Ti3FeTe6 in R-3 by PBEsol → volume 22 Å3/atom
Sr₂RhCdN in P4/mmm by WC → lowest ω_opt(Γ) (< 0 if imaginary) 33.50 cm⁻¹
CaCoS₂O₈ in C2/m, uniaxial strain ε = +0.5% along [100] by HSE06 → net spin moment 0.2 μB/atom
Ti3Pb in Pm-3m by PBEsol → lowest ω_opt(Γ) (< 0 if imaginary) 133.6 cm⁻¹, extinction coefficient at 193 nm 2.634
zinc-blende FeN in F-43m by PBEsol → C44 109.4 GPa, VRH Poisson's ratio 0.381, aggregate compressional wave velocity V_P 8.009 km/s, aggregate shear-wave velocity V_S 3.506 km/s, Debye temperature from elastic wave velocities 563.0 K
Zr₂MoSi₂ in C2/m by HSE03 → volume 17 Å3/atom
Mg2NiCd in Fm-3m by MACE-MPA-0 (machine-learned potential) → bulk modulus K 66 GPa
CuCo3Ni2 in Amm2 by PBEsol → computed band gap E_g 0.0 eV
B3NP2 in P3m1 by PBEsol → ΔE_f -0.3 eV atom⁻¹
Sr₂FeIr₄Ge₃ in P4̄m2, using the Ca₂FeIr₄Ge₃ cell parameters by v2-sregTM → net spin moment 0.3 μB/atom
W₃VO₈ in Pm, using the Ti₃VO₈ cell parameters by PBEsol+DMFT → maximum PM-phase persistent d-shell moment 2.407 μ_B, largest instantaneous d-shell magnetic moment 2.674 μ_B
V₃NbCo₂ in P4/mmm by r2SCAN (remark: doubtful) → volume 13 Å3/atom
Ag3TeSe4 in Cmmm by PBEsol → computed band gap E_g 0.0 eV
Rb₂CuNiCl₆ in P3̄m1 by PBEsol+SOC → maximum local spin moment 1.445 μ_B, maximum absolute m_orb over all atomic sites 0.147 μ_B
M'-yttrium orthotantalate by HSE06 → a-axis length 5.111 Å, length of lattice vector b 5.474 Å, unit cell dimension c 5.292 Å, theoretical density 7.537 g/cc, average nearest-neighbor distance 1.971 Å, lattice angle β of the conventional cell 96.51 ° [experimental value: a = 5.108 Å (powder XRD, on the paper's own axes); YTaO4 (M' monoclinic, P2/c): density 7.55 g/cm³ (lightly doped phosphor)]
Sb₃InTe₆ in R3̄m, R3̄m-ordered, unlike-pair fraction 17% by N12 (remark: doubtful: it includes the strain energy of another functional's geometry) → ΔE relative to the R3m configuration 0.897 meV/atom